Computed values

formula  symmetry  system  method  remark  result  observed
cubic BAl3N4  P-43m  -  GGA-PBE  -  formation enthalpy -1.13 eV atom⁻¹  -
trigonal HfZrTiN3  P3m1  -  GGA-PBE  -  formation enthalpy -1.73 eV atom⁻¹  -
monoclinic WMoTe4  P21/m  -0.8% (001) biaxial strain  PBE+D3(BJ)  -  unit cell dimension a 6.250 Å; b-axis lattice constant 3.454 Å; cell length c 13.57 Å; D_calc 8.979 g cm⁻³; average nearest-neighbour interatomic distance 2.735 Å; shortest Mo–X distance (X in the first shell) 2.700 Å  -
Hf3Ta2Se8Te2  P3m1  at 1.5 GPa  r²SCAN+D3(BJ)  -  unit cell dimension a 3.646 Å; cell length c 31.02 Å; D_calc 8.299 g cm⁻³; average nearest-neighbour interatomic distance 2.651 Å; shortest Ta–X distance (X in the first shell) 2.617 Å; longest Ta bond length in the first coordination shell 2.618 Å  -
PtCoOSe  R3m  -  optB88-vdW  -  mean Fermi velocity ⟨vF⟩ 3.233 10⁵ m/s  -
orthorhombic Ta2TiVC4  Pmmm  -1.6% (010) biaxial strain  GGA-PBEsol  -  longest C bond length in the first coordination shell 2.183 Å; strain perpendicular to the (010) plane 0.526 %  -
trigonal CdHgSSe  P3m1  P = 4 GPa  PET-OMAD-S (machine-learned potential)  -  volume per atom 25.1 Å³/atom  -
cubic PbSrSn2O6  Fm-3m  -  r²SCAN  doubtful  harmonic mean of the directional hole effective masses 1.204 m₀  -
lonsdaleite Ge  -  -0.5% [11-20] uniaxial strain  GFN1-xTB (tight binding)  -  lowest optical-branch frequency at the BZ center (negative for an imaginary mode) 48.85 cm⁻¹  -
rhombohedral Al4HfZrC5  R3m  -3% biaxial strain parallel to (11-20), zero out-of-plane strain  LDA  -  electronic density of states near the Fermi level (within about 0.4 eV) 0.158 states/eV per atom  -
tetragonal Fe  I4/mmm  -3% (100) biaxial strain  PET-OMat-S (machine-learned potential)  doubtful  strain-induced change in total energy 27.98 meV per atom; mean in-plane stress (negative in compression) -16.57 GPa  -
TaMoS4  -  nanosheet, uniaxial strain of +1% in the sheet plane, transverse to the shortest primitive vector, no Poisson relaxation  GGA-PBEsol  -  theoretical energy band gap 0.00 eV  -
clinopyroxene MgGeO3  C2/c  -  GGA-PBE  -  unit cell dimension a 9.718 Å; b-axis lattice constant 9.053 Å; cell length c 5.227 Å; D_calc 4.266 g cm⁻³; average nearest-neighbour interatomic distance 1.820 Å; β angle of the conventional unit cell 101.1 °  a = 9.604, b = 8.937, c = 5.16 Å (298 K, X-ray powder diffraction, on the paper's own axes); MgGeO3 (ilmenite, R-3): density = 4.97 g/cm³
α-quartz SiO2  P3221  -2.4% (0001) biaxial strain  GGA-PBEsol  without LO-TO splitting  highest phonon wavenumber at q = 0 (without LO–TO splitting) 1134 cm⁻¹  unstrained SiO2 (P3221): highest zone-centre phonon = 1157 cm⁻¹ (1.5 K, infrared reflectivity fit)
tetragonal La2ZnSiO6  P4/mmm  -  MACE-MPA-0+D3(BJ) (machine-learned potential)  -  Voigt–Reuss–Hill shear modulus 93.35 GPa; modulus of elasticity (Hill average) 239.7 GPa; single-crystal elastic constant C11 308.9 GPa; single-crystal elastic constant C12 127.3 GPa; single-crystal elastic constant C13 118.0 GPa; single-crystal elastic constant C33 318.4 GPa  -
CuPt-ordered In2AsSb  -  +1.5% biaxial strain parallel to (10-10), zero out-of-plane strain  GGA-PBEsol  -  strain-induced change in total energy 4.748 meV per atom; mean in-plane stress (negative in compression) 1.584 GPa  -
tetragonal Pb3Hf2NbO9  P4/mmm  -  SevenNet-l3i5 (machine-learned potential)  -  volume per atom 14.2 Å³/atom  -
SbAlSe2Te  -  sheet  GGA-PBE  doubtful  ionization potential 5.02 eV  -
CdZn3S2Te2  Cmm2  +2% biaxial strain in the (010) plane, other dimensions held  GGA-PBEsol  -  strain-induced change in total energy 6.934 meV per atom; mean in-plane stress (negative in compression) 2.412 GPa  -
cubic ReO3  Pm-3m  -  r²SCAN+SOC  -  mean Fermi velocity ⟨vF⟩ 8.675 10⁵ m/s; Voigt–Reuss–Hill shear modulus 137.6 GPa; modulus of elasticity (Hill average) 351.9 GPa; single-crystal elastic constant C11 674.9 GPa; single-crystal elastic constant C12 60.11 GPa; single-crystal elastic constant C44 74.86 GPa  shear modulus = 110.4 GPa (cubic, 300 K, Hill average from single-crystal elastic constants, ultrasonic pulse), C11 = 570 GPa (ReO3 type, single crystal, 303 K, free vibration resonance), C12 = 7 GPa (ReO3 type, single crystal, 303 K, free vibration resonance), C44 = 68 GPa (ReO3 type, single crystal, 303 K, free vibration resonance)
rhombohedral MgS2  R-3m  strained +1.5% in shear between [0001] and [1-100]  GGA-PBEsol  -  strain-induced change in total energy 0.351 meV per atom; shearing stress 0.365 GPa  -
tetragonal Si2CGe  I-42d  +1% (001) biaxial strain  GLLB-SC  -  CBM effective mass 0.26 m₀  -
monoclinic Sc3Al2N5  C2/m  +1.5% [100] uniaxial strain  AM05  -  theoretical Eg (direct) 1.336 eV  -
monoclinic Ta2NbGe3Si3  C2  +1.5% [100] uniaxial strain, lateral dimensions fixed  GGA-PBEsol  -  average nearest-neighbour interatomic distance 2.604 Å; shortest Ge–X distance (X in the first shell) 2.608 Å; longest Ge bond length in the first coordination shell 2.878 Å  -
AuCl  P42/ncm  -  vdW-DF-C09  -  lowest optical-branch frequency at the BZ center (negative for an imaginary mode) 25.32 cm⁻¹  -
rhombohedral MgCd4Se3Te2  R3m  -  GGA-PBEsol  -  formation enthalpy -0.58 eV atom⁻¹  -
tetragonal Sr2SnTiO6  I4/m  -0.5% (100) biaxial strain  rigid-ion Morse (force field)  -  volume per atom 12.6 Å³/atom  -
rhombohedral Mg2GeSiO6  R3  +1% (0001) biaxial strain  rigid-ion Morse (force field)  -  strain-induced change in total energy 2.882 meV per atom; mean in-plane stress (negative in compression) 4.736 GPa  -
Sb3GaSe4Te2  -  sheet, +1% biaxial strain in its plane  PW91  doubtful  ionization potential 5.12 eV  -
tiemannite (HgSe)  -  +3% (001) biaxial strain  GGA-PBEsol  without LO-TO splitting  highest phonon wavenumber at q = 0 (without LO–TO splitting) 124 cm⁻¹  unstrained HgSe (F-43m): highest zone-centre phonon = 133 cm⁻¹ (90 K, Raman scattering)
tetragonal MoW2N3  I4/mmm  P = 4 GPa  r²SCAN  -  theoretical energy band gap 0.00 eV  -
Ti2SnO6  C2  +2% biaxial strain in the (001) plane, other dimensions held  GLLB-SC  -  theoretical energy band gap 6.27 eV  -